DFT results

[LDA] D022 VNi3 [I4/mmm], at 3 GPa: volume = 10.3 Å³ per atom [expt.: VNi3 (I4/mmm) at ambient pressure: volume 11.31 Å³/atom (diffraction)]